Computed values

Formula, Symmetry, experiment, Method, Magnetization M [μB/atom]
vanadium iron ruthenium silicide VFeRuSi, F-43m, -, DFT (r2SCAN), 0.00
CuSiO3, Cmcm, -, r2SCAN+U, 0.00
silver ruthenium tantalum oxide AgRuTaO5, Pca21, -, DFT (r2SCAN), 0.00
PtGa2SiS6, P-4, -, r2SCAN+rVV10, 0.00
tetragonal CuFe2O4, I41/amd, "CuFe2O4 (spinel, Fd-3m): saturation moment per atom = 0.186 μB (0 K)", hybrid DFT (HSE06), 1.29
Fe2UO6, P-31m, -, DFT (r2SCAN), 0.00
lithium iron cobalt phosphide LiFe3Co3P4, P-6m2, -, DFT (r2SCAN), 0.00
ZnSiO3, P63/mmc, -, DFT (r2SCAN), 0.00
rhodium vanadium sulfide RhVS3, Pna21, -, r2SCAN+rVV10, 0.40
CuAs3, I-42d, -, r2SCAN+rVV10, 0.00
lithium manganese nitride LiMn8N12, P-6m2, -, DFT (r2SCAN), 0.20
Mn-Co-Al compound Mn2CoAl, F-43m, "saturation moment per atom = 0.5 μB (polycrystal, 5 K, SQUID magnetometry)", DFT (r2SCAN), 0.49
Cu3AgPO2, P-1, -, r2SCAN+rVV10, 0.00
La12Cu5AlSi3S28, P1, -, rev-vdW-DF2, 0.00
Ti2PN, P63/mmc, -, r2SCAN+rVV10, 0.00
Ba3Mn4Zn4As4Te5, P-4m2, -, r2SCAN+rVV10, 0.00